Simulation summary

crystal	space group	case	functional	remark	atomic volume [Å³/atom]	measured
CuAuSn8	C222, No. 21	-	optPBE-vdW	-	26.1	-
In2Ga2S3Se	P3m1, No. 156	at a pressure of 3 GPa	DFT-LDA	-	21.9	-
Fe3CoNi	Cmcm, No. 63	-	EAM (force field)	doubtful: it relaxed to a cell whose proportions differ from the given one's by over 8%	11.5	-
ScMoCr4	F-43m, No. 216	-	DFT (r2SCAN)	-	13.6	-
GdScO3	Pnma, No. 62	under uniaxial strain of -3% in the [001] direction	MACE-MPA-0 (machine-learned potential)	-	12.6	unstrained GdScO3 (Pnma): volume 12.47 Å³/atom (diffraction)
SC16 GaAs	-	under uniaxial strain of +3% in the [001] direction	GFN1-xTB (tight binding)	-	22.5	unstrained GaAs (F-43m): volume 22.59 Å³/atom (diffraction)
C5H3ClN2O2	P1	at 2 GPa	vdW-DF3-opt1	-	9.9	C5H3ClN2O2 (P1) at ambient pressure: volume 11.50 Å³/atom (100 K, diffraction)
In3Al2P2Sb3	R3m, No. 160	+1.5% (0001) biaxial strain	GAM	-	31.1	-
KTlPb2Cl6	R3, No. 146	+3% (10-10) biaxial strain	DFT-LDA	-	30.5	-
TiB3	C2/m	-	PET-OMat-S (machine-learned potential)	-	8.5	-
Na3EuBi2S6	C2/m, No. 12	-	MACE-MPA-0 (machine-learned potential)	-	24.6	-
InAuSn	I4/mmm, No. 139	-	DFT (PBEsol)	-	22.6	-
MoW3Te8	P-6m2, No. 187	-	DFT-LDA	-	27.2	-
MgCd3Te4	P-43m, No. 215	-	DFT (PBEsol)	-	34.0	-
HfPtAuCu	I-4m2	-	PET-MAD-S 1.6 (machine-learned potential)	-	15.9	-
wurtzite InSb	-	-	SevenNet-0 (machine-learned potential)	-	36.6	InSb (F-43m): volume 33.98 Å³/atom (diffraction)